Simulation summary

## NaScZr₂B₅ (P3̄m1)
r2SCAN results
calculated VBM–CBM gap: 0.0 eV

## Zn₄PS₂Br (I4̄)
HSE06 results
calculated VBM–CBM gap: 2.9 eV

## Ti5In2B8 (P-6m2)
r2SCAN results
calculated VBM–CBM gap: 0.0 eV

## LaCdAsSe (P3m1)
DD-r²SCANH with spin-orbit coupling results
calculated VBM–CBM gap: 2.2 eV

## Mn₄Po₃Se (I4̄2m)
HSE06 results
calculated VBM–CBM gap: 2.2 eV

## CrWO4 (P21/c)
r²SCAN+U results
calculated VBM–CBM gap: 1.4 eV

## lithium borocarbide (I4/mcm)
HSE06 results
calculated VBM–CBM gap: 1.3 eV

## Sc4Se3SCl4 (P2/c)
DD-RSH-CAM with spin-orbit coupling results
calculated VBM–CBM gap: 3.1 eV

## FeCo2Ni (F-43m)
r2SCAN results
calculated VBM–CBM gap: 0.0 eV

## ordered Ge₀.₂₅Si₀.₇₅ (R3̄m)
HSE06 results
calculated VBM–CBM gap: 0.9 eV

## Cs2Mg25H52 (P1)
r²SCAN+rVV10 results
calculated VBM–CBM gap: 3.6 eV

## Cs₈Zr₄Ti₁₂O₃₅Te (P1)
G0W0 with spin-orbit coupling results
calculated VBM–CBM gap: 4.2 eV

## NiPt₂ (Pnma)
r2SCAN results
calculated VBM–CBM gap: 0.0 eV

## Na₂IrN (P3̄m1)
HSE06 results
calculated VBM–CBM gap: 0.0 eV

## Gd₁₆MnSi₇O₄₀ (P1)
r2SCAN results
calculated VBM–CBM gap: 1.2 eV

## KHgAs (P6₃/mmc)
r²SCAN+rVV10 results
calculated VBM–CBM gap: 0.0 eV
experiment: band gap 0.14 eV (single crystal, thermal activation fit of resistivity)